{"formula": "ferroelectric LiTaO3", "sg": "R3c", "xc": "PET-OMat-S+D3(BJ) (machine-learned potential)", "volume [Å³/atom]": 10.5, "measured": "volume = 10.57 Å³/atom (293 K, diffraction)"}
{"formula": "Pb4SSeTe2", "sg": "P-1", "xc": "MACE-MPA-0 (machine-learned potential)", "volume [Å³/atom]": 32.0}
{"formula": "RbAuI3", "sg": "C2/m", "xc": "SevenNet-0+D3(BJ) (machine-learned potential)", "volume [Å³/atom]": 39.5, "measured": "volume = 40.85 Å³/atom (295 K, diffraction)"}
{"formula": "SnSi", "sg": "P6_3mc", "xc": "PBEsol", "volume [Å³/atom]": 26.9}
{"formula": "W2MoO9", "sg": "Cmmm", "xc": "MACE-MPA-0 (machine-learned potential)", "volume [Å³/atom]": 15.6}
{"formula": "graphite (C)", "sg": "P6_3/mmc", "xc": "LDA", "volume [Å³/atom]": 8.6, "measured": "volume = 8.82 Å³/atom (diffraction)"}
{"formula": "α-NaN3", "xc": "MACE-MPA-0 (machine-learned potential)", "remark": "doubtful", "volume [Å³/atom]": 16.0}
{"formula": "Zn4ZrSnSiGeN8", "sg": "P1", "xc": "r²SCAN", "volume [Å³/atom]": 12.2}
{"formula": "rutile SnO2", "sg": "P4_2/mnm", "xc": "PBEsol", "volume [Å³/atom]": 12.1, "measured": "volume = 11.92 Å³/atom (diffraction)"}
{"formula": "Li9BiSb2", "sg": "Immm", "xc": "PBE", "volume [Å³/atom]": 18.4}
{"formula": "Hf3Zr3Si2O16", "sg": "F222", "xc": "r²SCAN", "volume [Å³/atom]": 10.4}
{"formula": "TiBe3", "sg": "Immm", "xc": "PBE", "volume [Å³/atom]": 10.6}
{"formula": "InAlGaN3", "sg": "Cm", "xc": "SCAN", "volume [Å³/atom]": 12.3}
{"formula": "CoAl", "sg": "R-3m", "xc": "PET-OMat-S (machine-learned potential)", "volume [Å³/atom]": 12.4}
{"formula": "Na2MgS2", "sg": "P-4m2", "xc": "LAK", "volume [Å³/atom]": 24.1}
{"formula": "K2La2Si3CO12", "sg": "Pm", "xc": "SevenNet-0 (machine-learned potential)", "volume [Å³/atom]": 16.1}
{"formula": "V2TaAsS6", "sg": "Cm", "xc": "PBE+D3(BJ)", "volume [Å³/atom]": 18.7}
{"formula": "Ga2AlAs3", "sg": "Imm2", "xc": "PBEsol", "volume [Å³/atom]": 23.0}
{"formula": "BiSb3Te6", "sg": "Cm", "xc": "PBE+D3(BJ)", "volume [Å³/atom]": 32.0}
{"formula": "TiPtSi2", "sg": "Pmn2_1", "xc": "PET-OMat-S (machine-learned potential)", "volume [Å³/atom]": 15.6}
{"formula": "zinc blende GaN", "xc": "PBEsol+D3", "volume [Å³/atom]": 11.4, "measured": "GaN (P63mc): volume = 11.52 Å³/atom (diffraction)"}
{"formula": "NdNi2Si2", "sg": "I4/mmm", "xc": "PBEsol", "volume [Å³/atom]": 15.1, "measured": "volume = 15.47 Å³/atom (diffraction)"}
{"formula": "luzonite-type In3GaAs4", "sg": "P-43m", "xc": "r²SCAN", "volume [Å³/atom]": 27.0}
{"formula": "Fe2Mn", "sg": "P-3m1", "xc": "PBEsol", "remark": "not the ground state", "volume [Å³/atom]": 10.1}
{"formula": "gray As", "xc": "PBE+D3(BJ)", "volume [Å³/atom]": 20.9, "measured": "volume = 21.33 Å³/atom (78 K, diffraction)"}
{"formula": "Sr2HfSnO6", "sg": "I4/m", "xc": "PBEsol", "volume [Å³/atom]": 13.3}
{"formula": "Sb4Se3Te3", "sg": "Pm", "xc": "MACE-MPA-0+D3(BJ) (machine-learned potential)", "volume [Å³/atom]": 30.4}
{"formula": "TaVMoWO11", "sg": "R3m", "xc": "PET-MAD-S 1.6+D3(BJ) (machine-learned potential)", "volume [Å³/atom]": 14.5}
{"formula": "InSbSe3", "sg": "R3m", "xc": "r2SCAN+D4", "volume [Å³/atom]": 26.5}
{"formula": "Cd2ZnCl6", "sg": "C2/m", "xc": "PET-OMAD-S+D3(BJ) (machine-learned potential)", "volume [Å³/atom]": 22.2}
{"formula": "BeTe", "sg": "F-43m", "xc": "PET-OMat-S (machine-learned potential)", "volume [Å³/atom]": 22.7}
{"formula": "M'-YTaO4", "sg": "P2/c", "xc": "PBEsol", "volume [Å³/atom]": 12.1, "measured": "volume = 12.22 Å³/atom (diffraction)"}